{"compound": "BaB2GeO6", "space_group": "R-3", "method": "DD-r²SCANH", "theoretical E_g [eV]": 7.86}
{"compound": "Y2As", "space_group": "P4/nmm", "method": "HSE06", "theoretical E_g [eV]": 0.00}
{"compound": "Ga8AsP3Sb4", "space_group": "C2", "system": "with the lattice vectors of Al8AsP3Sb4", "method": "HSE06", "theoretical E_g [eV]": 1.31}
{"compound": "PtPdSi2", "space_group": "P21/m", "system": "-2% biaxial strain in the (100) plane", "method": "PBEsol", "theoretical E_g [eV]": 0.00}
{"compound": "MgIrLi2", "space_group": "P4/mmm", "method": "HSE03", "theoretical E_g [eV]": 0.00}
{"compound": "LuAuPd4", "space_group": "F-43m", "method": "MS0", "theoretical E_g [eV]": 0.00}
{"compound": "Bi4SnTe4", "space_group": "C2/m", "system": "with the lattice vectors of Y4SnTe4", "method": "PBEsol", "theoretical E_g [eV]": 0.00}
{"compound": "V2RuIrRh8", "space_group": "C2/m", "system": "+3.6% shear deformation between [100] and [010]", "method": "PBEsol", "theoretical E_g [eV]": 0.00}
{"compound": "C8H6IN", "space_group": "P-1", "method": "SOGGA11", "theoretical E_g [eV]": 3.29}
{"compound": "moganite (SiO2)", "space_group": "C2/c", "system": "+1.6% biaxial strain in the (010) plane", "method": "v2-sregTM", "theoretical E_g [eV]": 5.79, "experiment": "unstrained SiO2 (phase not stated): band gap = 9.0 eV (indirect)"}
{"compound": "Pd2Cu2Sn", "space_group": "C2/m", "system": "+3% biaxial strain in the (001) plane", "method": "WC+SOC", "theoretical E_g [eV]": 0.00}
{"compound": "Ta2NbSbO10", "space_group": "Pm", "system": "+1.5% biaxial strain in the (010) plane", "method": "PBE0@PBE", "theoretical E_g [eV]": 4.16}
{"compound": "ordered Cd0.2Zn0.8Se", "space_group": "I-4m2", "system": "with the lattice vectors of PbZn4Se5", "method": "r2SCAN", "theoretical E_g [eV]": 1.28, "experiment": "Cd0.2Zn0.8Se (alloy, zincblende, F-43m): band gap = 2.37 eV (film, 300 K, spectroscopic ellipsometry)"}
{"compound": "C4H4N8", "space_group": "P21/c", "system": "external pressure of 2 GPa", "method": "HISS", "theoretical E_g [eV]": 3.68}
{"compound": "La3TiO4Cl5", "space_group": "Pnma", "system": "-3% (100) biaxial strain", "method": "r²SCAN+D3(BJ)", "theoretical E_g [eV]": 4.01}
{"compound": "Cd2EuSb2", "space_group": "P-3m1", "method": "HSE06", "remark": "doubtful", "theoretical E_g [eV]": 0.23, "experiment": "band gap = 0.52 eV (4 K, infrared transmission edge)"}
{"compound": "C7H5Br2NO2", "space_group": "P-1", "system": "+2% [010] uniaxial strain, lateral dimensions fixed", "method": "HSE06+D3(BJ)", "theoretical E_g [eV]": 3.69}
{"compound": "Sr3Fe2O4Cl2", "space_group": "I4/mmm", "method": "HSEsol", "remark": "doubtful: the run may have ended in a false, metastable or unconverged electronic or spin state", "theoretical E_g [eV]": 0.00}
{"compound": "NbS3-I", "space_group": "P-1", "system": "+1.6% biaxial strain in the (001) plane", "method": "HSE06+D3", "theoretical E_g [eV]": 1.21, "experiment": "unstrained NbS3 (P-1): band gap = 1.0 eV (photoconduction edge)"}
{"compound": "HfSe2 (hafnium(IV) selenide)", "space_group": "P42/nmc", "method": "TASK", "theoretical E_g [eV]": 1.24, "experiment": "HfSe2 (1T octahedral layered, P-3m1): band gap = 1.13 eV"}
{"compound": "Zn3SeTe2", "space_group": "C222", "method": "LC-ωPBE", "theoretical E_g [eV]": 5.88}
{"compound": "Cs2NaSbClF5", "space_group": "I4mm", "method": "HSE06", "theoretical E_g [eV]": 5.00}
{"compound": "InPS", "space_group": "C2/m", "method": "optB88-vdW", "theoretical E_g [eV]": 0.85}
{"compound": "SrMgO4", "space_group": "C2", "system": "+1% (100) biaxial strain", "method": "HSE06", "theoretical E_g [eV]": 4.88}
{"compound": "LaBiO4", "space_group": "C2/c", "system": "+0.5% uniaxial strain parallel to [010]", "method": "HSE06", "theoretical E_g [eV]": 2.64}
{"compound": "Ca3PdCu", "space_group": "P21/m", "method": "v2-sregTM", "theoretical E_g [eV]": 0.00}
{"compound": "BaSi7P10", "space_group": "P1", "system": "+0.8% biaxial strain in the (001) plane", "method": "HSE06", "theoretical E_g [eV]": 1.42}
{"compound": "TmTlTe2", "space_group": "R-3m", "method": "HSE06", "remark": "not the ground state", "theoretical E_g [eV]": 0.00}
{"compound": "Ni3Co2", "space_group": "Cmmm", "system": "with the lattice vectors of Rh3Co2", "method": "PBEsol+DMFT", "theoretical E_g [eV]": 0.00}
{"compound": "Al3Te2Se2", "space_group": "C2/m", "system": "+0.75% (100) biaxial strain", "method": "HSE06", "theoretical E_g [eV]": 0.00}
{"compound": "Y3ScGa2Se6", "space_group": "Cm", "system": "+1.6% biaxial strain parallel to (100), zero out-of-plane strain", "method": "HISS", "theoretical E_g [eV]": 0.00}
{"compound": "body-centered cubic silver(I) phosphate", "method": "revTPSS", "remark": "doubtful: the gap is so narrow that the bands may be crossed or inverted", "theoretical E_g [eV]": 0.12}